Simulation summary

Na2AgAuSe2 (space group P-6m2) / HSE06 / calculated bandgap energy: 0.00 eV
ZrPtPb (space group F-43m) / vdW-DF3-opt2 / hole effective mass (harmonic mean over directions): 0.332 m₀ / isotropic shear modulus μ (Hill approximation): 54.66 GPa / VRH Young's modulus: 143.8 GPa / elastic constant C11: 193.3 GPa / elastic constant C12: 98.10 GPa
scandium bromide (ScBr3) (space group P6_3/m) / PBEsol+SOC / calculated bandgap energy: 2.24 eV; vs expt.: ScBr3 (R-3): optical gap = 3.5 eV (p to d band edge, approximate, optical absorption)
Ni3AgCu2Al2 (space group Pmmm), on the lattice of Pt3AgCu2Al2 / rMGGAC / calculated bandgap energy: 0.00 eV
BaSrGeAs2 (space group P21), +0.75% biaxial strain in the (001) plane / HSE06 / calculated E_g^dir: 1.278 eV
rock-salt CsH (space group Fm-3m) / r2SCAN+rVV10 / Poisson's ratio (Voigt–Reuss–Hill average): 0.237 / longitudinal wave velocity of the polycrystalline aggregate: 2.364 km s⁻¹ / speed of sound (shear waves, polycrystal): 1.389 km s⁻¹ / elastic-constant Debye temperature T_D: 145.4 K
AlAsSiS (space group P3m1) / PBEsol+D3(BJ) / bulk elastic modulus: 42 GPa
In2TiBr2I4 (space group C2/m), on the lattice of In2ZrBr2I4 / HSE06 / calculated bandgap energy: 1.65 eV
Cd3PtGa3Ge2 (space group P-62m), at 9 GPa / HSEsol (remark: doubtful) / electronic density of states near the Fermi level (within about 0.2 eV): 0.245 states/eV per atom
Pb2FeNbO6 (space group Fm-3m), +1.6% uniaxial strain along [110] / HSE06 (remark: not the ground state) / volume: 12.8 A^3/atom
Na6AsPS8 (space group Pm), +2% uniaxial strain along [001] / r²SCAN (remark: doubtful) / hole effective mass (harmonic mean over directions): 4.760 m₀
CoNi3Cu2 (space group P3m1), -1.2% uniaxial strain along [11-20] / r²SCAN / calculated bandgap energy: 0.00 eV
ZrCo5 (space group P6/mmm) / HSE06 (remark: doubtful: the run may have ended in a false, metastable or unconverged electronic or spin state) / wavenumber of the lowest-lying optical phonon at the Brillouin zone centre (negative if imaginary): -544.3 cm^-1
TiMo3Al8 (space group Pm) / PET-MAD-S 1.6 (machine-learned potential) / E_f: -0.12 eV atom⁻¹
BaLi2Pd (space group Cmcm) / r²SCAN / electronic density of states near the Fermi level (within about 0.2 eV): 0.439 states/eV per atom
SrMoS3 (space group Pm-3m), at 1.5 GPa / HSE03 / volume: 20.9 A^3/atom
YMnC2 (space group Cmcm), spins up-down-up-down / r²SCAN (remark: doubtful) / energy relative to the ferromagnetically initialized state: 117.6 meV per Mn atom
Y2Ag2MgGa2 (space group P-1), C2/m order / r²SCAN / electronic density of states near the Fermi level (within about 0.4 eV): 0.523 states/eV per atom
Ca2NbN3 (space group C2/c) / PET-MAD-S 1.6 (machine-learned potential) (remark: without LO-TO splitting) / highest-frequency Γ mode without LO–TO splitting: 888 cm^-1
magnesium telluride (MgTe) (space group P4_2/mnm), -0.5% uniaxial strain along [100] / PBEsol / volume: 34.8 A^3/atom; vs expt.: unstrained MgTe (P63mc): volume = 33.00 Å³/atom (diffraction)
HfZr2Zn3 (space group I4/mmm), I4/mmm order with 56% unlike pairs / optPBE-vdW (remark: doubtful: it includes the strain energy of another functional's geometry) / E_f: -0.25 eV atom⁻¹
CsNaI2O6 (space group Pm) / LDA (remark: doubtful: it includes the strain energy of another functional's geometry) / E_f: -1.22 eV atom⁻¹
Pb2Mg2SSe3 (space group P3m1) / r²SCAN / volume: 30.9 A^3/atom
Cu2CrSe4 (space group Ama2) / r2SCAN+rVV10 (remark: doubtful: it includes the strain energy of another functional's geometry) / total energy with respect to the I-42m-ordered phase: 111.2 meV per atom
LaLuSi2 (space group Amm2) / r2SCAN+D3(BJ) / electronic density of states near the Fermi level (within about 0.2 eV): 0.620 states/eV per atom / mean Fermi velocity ⟨v_F⟩: 3.479 10⁵ m/s
Zn5In2S8 (space group I-4m2) / PBEsol / wavenumber of the lowest-lying optical phonon at the Brillouin zone centre (negative if imaginary): 49.58 cm^-1
PbHgS2 (space group Amm2), at 4 GPa / LDA / volume: 20.9 A^3/atom
MnCo2Ga3 (space group P4/mmm) / HSE06 / electronic density of states near the Fermi level (within about 0.2 eV): 0.243 states/eV per atom / spin polarization around the Fermi energy: -16.22 % / highest spin moment of any atom: 4.247 Bohr magnetons
ZrPtS4 (space group P2/m) / HSE06+D3 / volume: 20.9 A^3/atom
YCu2Sn2 (space group P4/nmm), +1% biaxial strain in the (001) plane / rMS-RPBEl (remark: doubtful) / electronic density of states near the Fermi level (within about 0.2 eV): 0.307 states/eV per atom
BaBi2 (space group C2/m) / LDA (remark: doubtful: it includes the strain energy of another functional's geometry) / relative energy vs. the P21/m polymorph: 66.54 meV per atom
CaAuAs (space group P4/nmm) / RPA@r2SCAN / relative energy vs. the P-6m2 polymorph: 101.5 meV per atom